crystal	space group	case	functional	volume [Å³ per atom]	measured
CoNiCu	Imm2	biaxially strained by +1.5% in the (100) plane	EAM (force field)	11	-
Au	Fm-3m	-	SevenNet-l3i5 (machine-learned potential)	18	volume = 16.96 Å³/atom (diffraction)
BaCaZr2O6	P4/mmm	at 2 GPa	PBE	14	-
AlB2-type tantalum diboride	P6/mmm	-	PBE	9	volume = 8.98 Å³/atom (diffraction)